First-principles data

Formula	Symmetry	System	Theory	Remark	Result	experiment
Fe2CoNi	Imm2	-	r2SCAN+rVV10	-	density of states within about 0.2 eV of the Fermi level 0.718 states/eV per atom; mean Fermi velocity 3.154 10⁵ m/s; spin polarisation near the Fermi level -63.47 %; largest spin moment on one atom 2.848 μB	-
CdMnTe<sub>2</sub>	Cm, no. 8	-1.5% uniaxial strain along [100]	PBE	-	largest spin moment on one atom 4.654 μB; energy relative to the unstrained cell 0.844 meV/atom; uniaxial stress, positive in tension -0.534 GPa	-
Ti<sub>3</sub>Rh<sub>3</sub>Co<sub>2</sub>	Pbam, no. 55	-	PBE	-	formation energy -0.58 eV/atom	-
Hg<sub>2</sub>SSe	P3m1, no. 156	-	PBE	doubtful	shear modulus (Hill average) 13.77 GPa; Young's modulus (Hill average) 37.51 GPa; elastic constant C11 64.55 GPa; elastic constant C12 39.92 GPa; elastic constant C13 30.89 GPa; elastic constant C33 76.90 GPa	-
h-BN	-	-	revPBE	-	theoretical smallest direct gap 3.612 eV	BN (hexagonal (layered), P63/mmc): smallest direct gap 6.42 eV (film, 300 K, photocurrent excitation spectroscopy)
CsK<sub>3</sub>	Fm-3m, no. 225	-	SevenNet-l3i5 (machine-learned potential)	-	lowest optical phonon at the zone centre (negative if imaginary) -35.92 cm⁻¹	-
Li<sub>2</sub>CuN	P3m1, no. 156	-	PBEsol	-	volume 10.7 Å³/atom	-
Cs2RbGdCl6	Fm-3m	-	PBE+U	-	net magnetic moment 0.70 μB/atom	-
LiGaHf2O6	P4/mmm	-	PBE	-	density 6.466 g/cm³; mean distance to the nearest neighbour 2.199 Å; lattice constant a 4.080 Å; lattice constant c 8.169 Å; mean distance from the Hf site to its 6 nearest neighbours 2.049 Å	-
GeSi<sub>9</sub>	Cm, no. 8	-	PET-OMat-S (machine-learned potential)	-	bulk modulus 84 GPa	-
AlBNSb	Pmm2, no. 25	-	PET-OMat-S (machine-learned potential)	-	volume 15.0 Å³/atom	-
PbAs<sub>2</sub>O<sub>6</sub>	P-31m, no. 162	-	r2SCAN+rVV10	-	shear modulus (Hill average) 63.72 GPa; Young's modulus (Hill average) 165.3 GPa; elastic constant C11 297.4 GPa; elastic constant C12 122.0 GPa; elastic constant C13 74.33 GPa	-